Computed values

triclinic OsW₇O₂₄ [#1] by HSE => volume 13.7 Å³ per atom
trigonal Pt₂Cu [#164] by r2SCAN+rVV10 => volume 14.0 Å³ per atom
orthorhombic ZnSi₃C₂N₂ [#31] by r2SCANh => volume 10.2 Å³ per atom
monoclinic LiSrYMg₃N₄ [#7] by PBE0 => volume 13.2 Å³ per atom
2H-strontium nickelate by r²SCAN => volume 11.9 Å³ per atom
tetragonal Y₁₃N₁₅ [#123] by r²SCAN => volume 15.2 Å³ per atom
ScTi3Sn7SbO16 [P21] by r²SCAN => volume 15.7 Å³ per atom
ScTa3O9 [Pmc21] by r²SCAN => volume 12.4 Å³ per atom
ZrRu2 [Fd-3m] by r²SCAN => volume 16.4 Å³ per atom [expt.: ZrRu2 (P63/mmc): volume 16.23 Å³/atom (diffraction)]
scheelite-type SrMoO4 [I41/a] by r2SCAN+U => volume 14.6 Å³ per atom [expt.: volume 14.64 Å³/atom (298 K, diffraction)]
orthorhombic Ni₂Mo₃O₁₂ [#60] by r2SCAN+U => volume 15.1 Å³ per atom
orthorhombic BaThS₃ [#62] by r²SCAN => volume 27.6 Å³ per atom
orthorhombic Rb₂AcF₅ [#63] by r²SCAN => volume 20.9 Å³ per atom
orthorhombic OsBeSi [#40] by r²SCAN => volume 11.3 Å³ per atom
marcasite-type sodium superoxide by r2SCAN+rVV10 => volume 12.8 Å³ per atom [expt.: volume 13.53 Å³/atom (diffraction)]
hexagonal AlTe (aluminum monotelluride) [#194] by HSE06+D3 => volume 29.5 Å³ per atom